Computed values

Task: estimate the DFT-r2SCAN result for Ag1 Cs1 Si1 Te3 (P213, no. 198).
Answer: heat of formation -0.44 eV/atom

Q: What does r2SCAN+U give for barium silver vanadium oxide (Ba5AgV3O12) (P63/m, no. 176)?
A: The heat of formation is -2.84 eV/atom.

Task: estimate the r2SCAN+U result for barium strontium copper oxide (BaSrCu4O4) (I-4m2, no. 119).
Answer: heat of formation -1.58 eV/atom

Task: estimate the r2SCAN+U result for lead nickel oxide (Pb2Ni3O8) (C2/m, no. 12).
Answer: heat of formation -0.91 eV/atom

Q: What does DFT-PBEsol give for Ti2InN MAX phase?
A: The heat of formation is -1.21 eV/atom.

Q: What does DFT-r2SCAN give for KFe2Te2 (Cmmm)?
A: The heat of formation is -0.46 eV/atom.

Q: What does DFT-r2SCAN give for scandium technetium hydride (Sc2TcH6) (Fm-3m, no. 225)?
A: The heat of formation is -0.56 eV/atom.

Task: estimate the DFT-r2SCAN result for LiCaSbSiO6 (P42/n).
Answer: heat of formation -2.41 eV/atom

Task: estimate the r2SCAN+rVV10 result for radium barium palladium telluride (Ra7BaPd2Te2) (P21/m, no. 11).
Answer: heat of formation -0.82 eV/atom

Q: What does r2SCAN+rVV10 give for vanadium molybdenum oxide (V2Mo2O11) (R-3m, no. 166)?
A: The heat of formation is -2.17 eV/atom.

Task: estimate the DFT-r2SCAN result for intermetallic CuAg2In7 (I4/mmm, no. 139) (NSP calculation).
Answer: heat of formation -0.01 eV/atom

Task: estimate the r2SCAN+rVV10 result for Rb5PdO2Te (P4/mmm).
Answer: heat of formation -1.11 eV/atom

Q: What does DFT-r2SCAN give for hafnium titanate (C2/c, no. 15)?
A: The heat of formation is -3.56 eV/atom.
Measurements on HfTiO4 (orthorhombic alpha-PbO2 type, disordered, Pbcn) find a formation enthalpy of -2034 kJ/mol (powder, 298 K, oxide-melt solution calorimetry with tabulated oxide enthalpies).

Q: What does r2SCAN+rVV10 give for zinc hafnium selenide (ZnHf4Se8) (P3m1, no. 156)?
A: The heat of formation is -1.35 eV/atom.

Task: estimate the DFT-r2SCAN result for zirconium ruthenium arsenide (Zr4Ru7As6) (Im-3m, no. 229).
Answer: heat of formation -0.78 eV/atom

Task: estimate the DFT-r2SCAN result for iron ruthenium aluminum silicide (Fe2Ru2AlSi3) (Pn-3m, no. 224).
Answer: heat of formation -0.45 eV/atom

Task: estimate the r2SCAN+rVV10 result for niobium oxydichloride (C2, no. 5).
Answer: heat of formation -2.13 eV/atom
In experiments on NbOCl2 (C2), the formation enthalpy is -185.1 kcal/mol (298 K).

Q: What does DFT-r2SCAN give for Na6MnO4 (P63mc)?
A: The heat of formation is -1.48 eV/atom.

Q: What does DFT-r2SCAN give for O2 Sc2 Te1 (P-3m1, no. 164)?
A: The heat of formation is -2.94 eV/atom.

Q: What does r2SCAN+rVV10 give for Cs1 P2 Se6 Y1 (P312, no. 149)?
A: The heat of formation is -0.91 eV/atom.

Task: estimate the optB86b-vdW result for Ag2Bi4WO10 (Pc).
Answer: heat of formation -1.39 eV/atom

Task: estimate the r2SCAN+rVV10 result for bismuth scandium oxide (BiScO4) (P-421m, no. 113).
Answer: heat of formation -2.19 eV/atom

Q: What does PBE0 give for Ca4ZrTi3Si4O20 (P-1)?
A: The heat of formation is -3.22 eV/atom.

Task: estimate the DFT-r2SCAN result for yttrium zirconium boride (YZrB4) (P6/mmm, no. 191).
Answer: heat of formation -0.86 eV/atom